Simulation summary

kesterite Cu2ZnSnS4, -2.4% uniaxial strain along [110] by PBEsol -> strain-induced change in total energy 3.168 meV/atom, stress along the uniaxial loading direction (positive for tension) -2.085 GPa
Ba5Mn5O13 (P4/m, no. 83), on the lattice of Sr5Mn5O13 by PBEsol -> calculated bandgap 0.00 eV
Ta2VMo5 (I4/mmm, no. 139) by r2SCAN -> D_calc 11.70 g/cc, mean nearest-neighbour (NN) spacing 2.723 angstrom, unit-cell edge length a 4.475 angstrom, c lattice constant 12.66 angstrom, average V-site bond length (8 nearest neighbors) 2.711 angstrom
Mn2FeCoC4 (I-4), -3.6% uniaxial strain along [001] by PBEsol -> electronic density of states near the Fermi level (within about 0.2 eV) 0.462 states/eV per atom, spin polarisation near the Fermi level -84.33 %, maximum spin magnetic moment on a single atom 0.637 μB, strain-induced change in total energy 6.629 meV/atom, stress along the uniaxial loading direction (positive for tension) -5.803 GPa
RhNiSi3Ge (Cm, no. 8) by HSE06 (remark: doubtful: the average over energy may be far from the value at the Fermi level itself, and can even change the other way) -> electronic density of states near the Fermi level (within about 0.4 eV) 0.177 states/eV per atom
CdLa2MnO6 (R-3, no. 148) by r²SCAN+rVV10 -> lowest zone-center optical phonon frequency (negative if imaginary) 84.99 cm⁻¹
Sc4Se (Cmce, no. 64) by WC -> electronic density of states near the Fermi level (within about 0.2 eV) 1.405 states/eV per atom
Sr3MoO6 (P21/c), -2% biaxial strain in the (100) plane by CHGNet 0.3.0 (machine-learned potential) -> strain-induced change in total energy 3.870 meV/atom, average in-plane stress (tensile positive) -1.922 GPa
ordered Sr0.5Ca0.5As2 (C2/m, no. 12) by HSE06 -> calculated bandgap 0.00 eV
Y6AsS4 (Cmcm, no. 63), on the lattice of Sc6AsS4 by HSE06 -> calculated bandgap 0.00 eV
La2Ir3RhGe4 (P-4m2, no. 115) by PBEsol -> power reflection coefficient at 589 nm 48.91 %, optical constant n at 589 nm 2.732, optical extinction coefficient at a wavelength of 589 nm 2.732, optical constant n at 193 nm 1.974, optical extinction coefficient at a wavelength of 193 nm 2.043
NbPt3 (Pm-3m, no. 221) by MS2 -> electronic density of states near the Fermi level (within about 0.2 eV) 1.324 states/eV per atom, average vF 2.535 10⁵ m/s
Cs3CrO8 (I-42m, no. 121) by PBEsol+DMFT -> largest persistent d-electron local moment in the paramagnet 1.120 μB, largest instantaneous d-shell magnetic moment 1.840 μB
Ne (Fm-3m, no. 225) by r²SCAN+D3(BJ) -> calculated bandgap 13.25 eV; vs measured: Ne (Fm-3m): band gap 21.58 eV (at an unstated temperature, by optical transmission, on a film)
SiO2 (Cc, no. 9), +1.5% biaxial strain in the (001) plane, other dimensions held by r²SCAN0 -> calculated Eg (direct) 8.403 eV; vs measured: unstrained SiO2 (P42/mnm): optical gap 8.75 eV (single crystal, 290 K, optical absorption threshold)
Ti3Nb3CN5 (P3m1, no. 156) by r2SCAN -> D_calc 6.812 g/cc, mean nearest-neighbour (NN) spacing 2.156 angstrom, unit-cell edge length a 3.054 angstrom, c lattice constant 15.22 angstrom, average Nb-site bond length (6 nearest neighbors) 2.204 angstrom